PBEsol gives Zr2NbCo2 (Immm, no. 71) a calculated band gap of 0.00 eV. RS-DDH gives Sr2ZnO2I2 (C2/m, no. 12) a calculated band gap of 5.01 eV. MACE-MPA-0 (machine-learned potential) predicts that MnAu2Al (Pmmm) (remark: doubtful: it relaxed to a cell whose proportions differ from the given one's by over 8%) has a volume of 16.4 Å³/atom. r²SCAN predicts that HgZn3SSe3 (Cm, no. 8) (-1.2% biaxial strain in the (001) plane) has a mean electron mass of 0.11 m_e. rMS-RPBEl gives NaTbS2 (R-3m, no. 166) a net moment of 1.50 μB/atom. vdW-DF2 gives Ti2PBi (P63/mmc, no. 194) (on the lattice of Ti2PSb) a density of states within about 0.2 eV of the Fermi level of 0.469 states/eV per atom. MGGAC gives C4H6Cl10Sn4 (P-1) a calculated band gap of 3.85 eV. r²SCAN gives BaWP3 (C2/m) a density of states within about 0.2 eV of the Fermi level of 0.325 states/eV per atom. r²SCAN gives Ti3Ag (Pm-3m, no. 221) a density of states within about 0.2 eV of the Fermi level of 1.712 states/eV per atom and a mean Fermi velocity of 1.618 10⁵ m/s. r²SCAN predicts that copper pyroarsenate (C2/m, no. 12) has a largest spin moment on one atom of 0.706 μB. PBEsol predicts that NbPt3 (I4/mmm, no. 139) has a volume of 15.3 Å³/atom. Experimentally, NbPt3 (P21/m) has a volume of 15.35 Å³/atom (diffraction). SG4 gives GaAl4P2As3 (I-4m2, no. 119) an elastic constant C13 of 59.50 GPa, an elastic constant C33 of 116.1 GPa, an elastic constant C44 of 53.45 GPa, a Poisson's ratio (Hill average) of 0.275, a Vickers hardness (empirical estimate) of 6.281 GPa and a longitudinal speed of sound in a polycrystal of 6.138 km/s. r2SCAN+D3(BJ) predicts that C13H10N4S5 (C2) has a lattice constant b of 5.634 Å, a lattice constant c of 6.629 Å, a density of 1.625 g/cm³, a mean distance to the nearest neighbour of 1.234 Å, a β of the conventional cell of 99.60 ° and a shortest distance from N to its first shell of neighbours of 1.018 Å. r²SCAN predicts that InHfZr4N4 (Cm, no. 8) has a lattice constant a of 13.85 Å, a lattice constant b of 3.286 Å, a lattice constant c of 6.625 Å, a density of 8.095 g/cm³, a mean distance to the nearest neighbour of 2.255 Å and a β of the conventional cell of 103.6 °. r²SCAN gives Sn5Pb4Si3 (P3m1, no. 156) (+3% biaxial strain in the (11-20) plane, other dimensions held) a density of states within about 0.4 eV of the Fermi level of 0.232 states/eV per atom and a mean in-plane stress, positive in tension of 2.686 GPa. HSE06 gives PbPd6Bi (P4/mmm, no. 123) a calculated band gap of 0.00 eV. r²SCAN predicts that Hf6PtAl2 (P-62m, no. 189) (-0.8% uniaxial strain along [1-100]) has a density of states within about 0.2 eV of the Fermi level of 0.738 states/eV per atom, an energy relative to the unstrained cell of 0.692 meV/atom and a uniaxial stress, positive in tension of -1.375 GPa. LAK predicts that Zr2AuAl (I4/mmm, no. 139) has an energy of formation of -0.44 eV/atom. r²SCAN gives CuSn2Te3 (Immm, no. 71) an energy of formation of -0.12 eV/atom. r²SCAN predicts that V2Pd3Zn (P4/mmm, no. 123) has a density of states within about 0.2 eV of the Fermi level of 0.716 states/eV per atom. r²SCAN predicts that Co2MnNi6 (C2/m, no. 12) has a net moment of 1.27 μB/atom. r²SCAN gives MnFe3B4 (C2/c, no. 15) a net moment of 1.03 μB/atom. PET-MAD-S 1.6 (machine-learned potential) gives vacancy-ordered double perovskite cesium hexaiodostannate a volume of 44.9 Å³/atom. As measured, it has a volume of 43.67 Å³/atom (293 K, diffraction). SG4 predicts that TaNbW2 (Pmmm, no. 47) (remark: without LO-TO splitting) has a top optical phonon of 256 cm-1.